{"compound": "ZrTiCo2Si4", "space_group": "Pm, no. 6", "system": "(100) in-plane biaxial strain of +3%", "method": "CHGNet 0.3.0 (machine-learned potential)", "volume [Å³/atom]": 13.8}
{"compound": "Pt2GeSi", "space_group": "Pmm2, no. 25", "method": "GGA-PBE", "volume [Å³/atom]": 17.4}
{"compound": "In2Ga3Sb5", "space_group": "I-4m2, no. 119", "system": "(001) in-plane biaxial strain of +0.8%", "method": "PET-OMat-S+D3(BJ) (machine-learned potential)", "volume [Å³/atom]": 31.4}
{"compound": "gamma-titanium monoaluminide", "space_group": "P4/mmm, no. 123", "system": "under uniaxial strain of +1% in the [100] direction", "method": "EAM (force field)", "volume [Å³/atom]": 16.8}
{"compound": "AlBN2", "space_group": "P-4m2, no. 115", "system": "(100) in-plane biaxial strain of +2%", "method": "r²SCAN", "volume [Å³/atom]": 8.4}
{"compound": "h-scandium mononitride", "method": "r2SCAN+rVV10", "volume [Å³/atom]": 13.4, "experiment": "ScN (Fm-3m): volume = 10.94 Å³/atom (diffraction)"}
{"compound": "SiGe", "space_group": "P6_3/mmc, no. 194", "method": "r²SCAN", "volume [Å³/atom]": 17.8}
{"compound": "Co7Ge2Si2", "space_group": "P3m1", "system": "+1% biaxial strain in the (10-10) plane", "method": "LDA", "volume [Å³/atom]": 11.2}